Calculated properties

| crystal | symmetry | case | experiment | theory | remark | result |
|---|---|---|---|---|---|---|
| tetragonal lanthanum scandium aluminum oxide LaScAl2O6 | P4/mmm | SL with (m, n) = (2, 2) | - | r2SCAN | - | crystal density 5.468 g/cc; average nearest-neighbour interatomic distance 1.988 Å; lattice parameter a 3.701 Å; lattice constant c 14.80 Å; mean bond length at the La site for 12-fold coordination 2.654 Å; mean bond length at the Sc site for 12-fold coordination 2.580 Å |
| SrNi3 | R-3m | - | - | PBEsol | - | crystal density 6.218 g/cc; average nearest-neighbour interatomic distance 2.454 Å; lattice parameter a 4.017 Å; lattice constant c 15.12 Å; mean bond length at the Sr site for 2-fold coordination 2.805 Å |
| orthorhombic GaAlS2Te | Imm2 | SL with (m, n) = (1, 1) | - | HSE06 | - | crystal density 3.692 g/cc; lattice parameter a 7.109 Å; unit-cell parameter b 7.142 Å; mean bond length at the Ga site for 4-fold coordination 2.391 Å; mean bond length at the Al site for 4-fold coordination 2.362 Å |
| cubic V-Pd-Pt compound V6PdPt | Pm-3 | SL with (m, n) = (1, 1) | - | r2SCAN | - | crystal density 9.219 g/cc; average nearest-neighbour interatomic distance 2.458 Å; lattice parameter a 4.782 Å; mean bond length at the Pt site for 12-fold coordination 2.672 Å; mean bond length at the Pd site for 12-fold coordination 2.674 Å |
| orthorhombic Fe-Ni-Co-Al compound FeNiCo6Al4 | Pmmm | SL with (m, n) = (2, 2) | - | PBEsol | - | crystal density 7.188 g/cc; average nearest-neighbour interatomic distance 2.420 Å; lattice parameter a 2.834 Å; unit-cell parameter b 8.369 Å; lattice constant c 11.22 Å; mean bond length at the Fe site for 8-fold coordination 2.405 Å |
| cubic tantalum telluride Ta3Te | Pm-3n | - | - | r2SCAN | - | crystal density 15.20 g/cc; average nearest-neighbour interatomic distance 2.714 Å; lattice parameter a 5.272 Å; mean bond length at the Ta site for 14-fold coordination 3.063 Å |
| orthorhombic vanadium tin oxide VSnO4 | Cmmm | SL with (m, n) = (1, 1) | - | r2SCAN | - | crystal density 5.920 g/cc; average nearest-neighbour interatomic distance 1.943 Å; lattice parameter a 6.476 Å; unit-cell parameter b 6.521 Å; lattice constant c 3.104 Å; mean bond length at the Sn site for 6-fold coordination 2.053 Å |
| trigonal Zr-Sc-Al compound ZrScAl | P3m1 | SL with (m, n) = (4, 4) | - | r2SCAN | - | crystal density 4.313 g/cc; average nearest-neighbour interatomic distance 2.882 Å; lattice parameter a 4.890 Å; lattice constant c 12.13 Å; mean bond length at the Sc site for 11-fold coordination 3.133 Å; mean bond length at the Zr site for 11-fold coordination 3.105 Å |
| rhombohedral Ir-Pt-Al compound IrPtAl2 | R-3m | SL with (m, n) = (2, 2) | - | r2SCAN | - | crystal density 13.12 g/cc; average nearest-neighbour interatomic distance 2.587 Å; lattice parameter a 4.279 Å; lattice constant c 21.14 Å; mean bond length at the Ir site for 8-fold coordination 2.622 Å; mean bond length at the Pt site for 8-fold coordination 2.634 Å |
| monoclinic Rh-Li-Ga compound RhLi2Ga | P21/m | - | - | r2SCAN | - | crystal density 5.670 g/cc; average nearest-neighbour interatomic distance 2.470 Å; lattice parameter a 5.056 Å; unit-cell parameter b 4.327 Å; lattice constant c 5.344 Å; cell angle beta (conventional cell) 110.9 ° |
| trigonal gadolinium indium oxide GdInO3 | P3m1 | SL with (m, n) = (1, 1) | - | PBEsol | - | crystal density 8.106 g/cc; average nearest-neighbour interatomic distance 2.230 Å; lattice parameter a 3.592 Å; lattice constant c 5.868 Å; mean bond length at the Gd site for 7-fold coordination 2.370 Å; mean bond length at the In site for 7-fold coordination 2.332 Å |
| orthorhombic Sc3SiS2 | Immm | - | - | r2SCAN | - | crystal density 3.361 g/cc; average nearest-neighbour interatomic distance 2.646 Å; lattice parameter a 3.739 Å; unit-cell parameter b 5.301 Å; lattice constant c 11.32 Å; mean bond length at the Si site for 6-fold coordination 2.644 Å |
| Rb2MnBr2Cl2 | I4/mmm | 1 + 1 superlattice | Rb2MnBr2Cl2 (I4/mmm): a = 5.073, c = 16.924 Å (X-ray powder diffraction) | PBEsol | not the ground state | crystal density 3.598 g/cc; average nearest-neighbour interatomic distance 2.802 Å; lattice parameter a 5.013 Å; lattice constant c 16.77 Å; average distance between each Br atom and its closest neighbour 2.648 Å; average distance between each Cl atom and its closest neighbour 2.506 Å |
| SrNiCuAu | Pm | 1 + 1 superlattice | - | r2SCAN | - | crystal density 8.073 g/cc; average nearest-neighbour interatomic distance 2.580 Å; lattice parameter a 5.744 Å; unit-cell parameter b 4.278 Å; lattice constant c 7.229 Å; cell angle beta (conventional cell) 109.6 ° |
| orthorhombic Ba-Ca-Ag compound BaCaAg | Cmcm | - | - | r2SCAN | - | crystal density 4.255 g/cc; average nearest-neighbour interatomic distance 3.244 Å; lattice parameter a 3.976 Å; unit-cell parameter b 18.55 Å; lattice constant c 6.037 Å; mean bond length at the Ba site for 14-fold coordination 3.885 Å |
| tetragonal RuCoCaSiGe | P4mm | SL with (m, n) = (2, 2) | - | r2SCAN | - | crystal density 6.074 g/cc; average nearest-neighbour interatomic distance 2.490 Å; lattice parameter a 4.044 Å; lattice constant c 20.11 Å; mean bond length at the Co site for 4-fold coordination 2.319 Å; mean bond length at the Ru site for 4-fold coordination 2.386 Å |